Crystal & Space group & Case & Functional & Remark & Result & experimental value \\
\hline
Co2Te3O8 & C2/c & at 300 K & r2SCAN+U & - & third-order force as a percentage of the second-order force for classical thermal displacements 15; percentage contribution of four-phonon processes to the scattering of heat-carrying phonons 9; coherence contribution to lattice thermal conductivity in percent 15 & - \\
Ba2MgSbAs & Cmc21 & electrons & r2SCAN+SOC & - & Seebeck coefficient at 300 K and a carrier concentration of 1e+18 cm⁻³ -398 μV K⁻¹; Seebeck coefficient at 300 K and a carrier concentration of 1e+19 cm⁻³ -208 μV K⁻¹; Seebeck coefficient at 300 K and a carrier concentration of 1e+20 cm⁻³ -67 μV K⁻¹; Seebeck coefficient at 300 K and a carrier concentration of 1e+21 cm⁻³ -31 μV K⁻¹ & - \\
Sr₂CaO₃ & Fddd & - & r2SCAN & - & α_h 4.25; E_bind of the hole polaron 274 meV; polaron-renormalized hole effective mass 4.7 mₑ; effective longitudinal optical phonon frequency 61 meV & - \\
Sc4InN3 & P63/mmc & - & r2SCAN & - & one-dimensional rms displacement of Sc atoms at 0 K 0.039 Å; one-dimensional rms displacement of In atoms at 0 K 0.039 Å; one-dimensional rms displacement of N atoms at 0 K 0.052 Å & - \\
calcium-ferrite-type CaGa₂O₄ & - & - & r2SCAN & - & linear strain along a (%) per 1% increase in volume 0.39; Δb/b (%) per 1% ΔV/V 0.30; percentage change in lattice constant c for a volume change of 1% 0.30 & - \\
Ta₄AlC₃ MAX phase & - & - & r2SCAN & - & wavenumber shift per unit pressure of the highest-lying mode 3.1 cm-1/GPa; Grüneisen constant of the highest-frequency vibration 1.13; minimum mode Grüneisen parameter for frequencies at or above 50 cm-1 0.89; bulk modulus B 247 GPa & bulk modulus = 261 GPa (powder, anvil cell compression) \\
MgSO4 & Pnma & - & r2SCAN & - & hull distance 5 meV atom⁻¹; cohesive energy 4.79 eV/atom; density ρ 2.93 g/cm^3 & MgSO4 (phase not stated): cohesive energy = 4.668 eV per atom (from formation enthalpy), density = 2.96 g/cm³ \\
RhSnS & P2₁/c & conduction electrons & HSE06+SOC & - & Seebeck coefficient at 600 K and a carrier concentration of 1e+18 cm⁻³ 84 μV K⁻¹; Seebeck coefficient at 600 K and a carrier concentration of 1e+19 cm⁻³ -484 μV K⁻¹; Seebeck coefficient at 600 K and a carrier concentration of 1e+20 cm⁻³ -338 μV K⁻¹; Seebeck coefficient at 600 K and a carrier concentration of 1e+21 cm⁻³ -152 μV K⁻¹ & - \\
Dy₃Au₃Sb₄ & I-43d & - & r2SCAN & - & mean phonon frequency ⟨ω⟩ for Dy atoms 89 cm⁻¹; mean phonon frequency ⟨ω⟩ for Au atoms 89 cm⁻¹; mean phonon frequency ⟨ω⟩ for Sb atoms 122 cm⁻¹ & - \\
GdTa₇O₁₉ & P-6c2 & - & r2SCAN and HSE06 & - & electronic part of the relative permittivity (ε_el) 4.68; lattice contribution to the permittivity ε_latt 33.2; refractive index n 2.16; refractive index anisotropy (Δn) 0.058; below-gap reflectance 0.135; α_e 43.9 Å³ per formula unit & - \\
La₂ZrS₅ & Pnma & - & r2SCAN & - & vibrational Helmholtz energy A_vib at 50 K 35 meV atom⁻¹; vibrational Helmholtz energy A_vib at 100 K 32 meV atom⁻¹; vibrational Helmholtz energy A_vib at 200 K 16 meV atom⁻¹; vibrational Helmholtz energy A_vib at 298 K -11 meV atom⁻¹; vibrational Helmholtz energy A_vib at 600 K -135 meV atom⁻¹; vibrational Helmholtz energy A_vib at 1000 K -359 meV atom⁻¹ & - \\
K2MoO2(P2O7) & C2/c & at 300 K & r2SCAN & - & median MFP of heat-carrying phonons 9.2 nm; κ-weighted median phonon speed 1.9 km/s; τ_median of heat-conducting phonons 3.4 ps & - \\
Rb₂S₃ & Cmc2₁ & - & r2SCAN+rVV10 & - & one-dimensional rms displacement of Rb atoms at 298 K 0.158 Å; one-dimensional rms displacement of S atoms at 298 K 0.150 Å & - \\
Sr₃Ga₂P₄ & C2/c & - & r2SCAN & - & rms displacement of P along the a axis at 298 K 0.091 Å; b-axis RMS displacement of P at 298 K 0.084 Å; root-mean-square displacement of phosphorus along the c axis at 298 K 0.101 Å & - \\
YBiO4 & I41/a & electrons & r2SCAN+SOC & - & maximum power factor divided by relaxation time at 300 K 2.5 ×10¹⁰ W/(m K² s); maximum power factor divided by relaxation time at 600 K 6.6 ×10¹⁰ W/(m K² s); maximum power factor divided by relaxation time at 900 K 12 ×10¹⁰ W/(m K² s) & - \\
clinosafflorite (CoAs₂) & - & at T = 600 K & r2SCAN & - & κ_L,a 12 W/mK; lattice contribution to the b-axis thermal conductivity 14 W/mK; κ_L along c 14 W/mK & - \\
Ba₂MgReN₄ & P2₁/m & - & r2SCAN & - & rms displacement of Ba along the a axis at 298 K 0.087 Å; b-axis RMS displacement of Ba at 298 K 0.096 Å; root-mean-square displacement of barium along the c axis at 298 K 0.074 Å; rms displacement of Mg along the a axis at 298 K 0.077 Å; b-axis RMS displacement of Mg at 298 K 0.073 Å; root-mean-square displacement of magnesium along the c axis at 298 K 0.087 Å & - \\
CuTi2O5 & C2/c & at 600 K & r2SCAN & - & κ_L,a 3.0 W/mK; lattice contribution to the b-axis thermal conductivity 3.0 W/mK; κ_L along c 3.9 W/mK & - \\
Ga7AlAs8 & F-43m & holes & HSE06+SOC & - & maximum power factor divided by relaxation time at 300 K 8.7 ×10¹⁰ W/(m K² s); maximum power factor divided by relaxation time at 600 K 32 ×10¹⁰ W/(m K² s); maximum power factor divided by relaxation time at 900 K 59 ×10¹⁰ W/(m K² s) & - \\
Na₂BeGeO₄ & P2₁/c & at T = 300 K & r2SCAN & - & κ_L,a 4.2 W/mK; lattice contribution to the b-axis thermal conductivity 3.7 W/mK; κ_L along c 3.2 W/mK & - \\
Tl2PtBr2Cl4 & I4/mmm & - & r2SCAN+rVV10 & - & one-dimensional rms displacement of Tl atoms at 0 K 0.051 Å; one-dimensional rms displacement of Pt atoms at 0 K 0.033 Å; one-dimensional rms displacement of Br atoms at 0 K 0.052 Å; one-dimensional rms displacement of Cl atoms at 0 K 0.064 Å & - \\
Lu₃BiO₃ & C2/m & - & r2SCAN+SOC & The undoped crystal's own electrons and holes change the coefficient by 10 μV/K or more up to 10¹⁸ per cm³ at 300 K, up to 10¹⁹ at 600 K and up to 10²⁰ at 900 K, and the second set's often at heavier doping and lower temperature too. Those values hang on the gap, and on giving electrons and holes the same relaxation time. r2SCAN usually makes a gap too narrow. HSE06 gives these bands a gap of 0.48 eV & Seebeck coeff. (intrinsic, 3rd most conductive direction, 300 K) 218 μV K⁻¹; Seebeck coeff. (intrinsic, 3rd most conductive direction, 600 K) 90 μV K⁻¹; Seebeck coeff. (intrinsic, 3rd most conductive direction, 900 K) 19 μV K⁻¹ & - \\
hexagonal perovskite RbNiCl₃ & - & - & r2SCAN+U and HSE06 & - & frequency of the strongest IR mode 194 cm⁻¹; maximum IR mode intensity 214 km/mol; total IR intensity 509 km/mol; largest ω_LO among the polar modes 281 cm⁻¹ & - \\
Sr₂Cu₂O₅ & Pbam & - & r2SCAN & - & theoretical energy gap 0.00 eV & - \\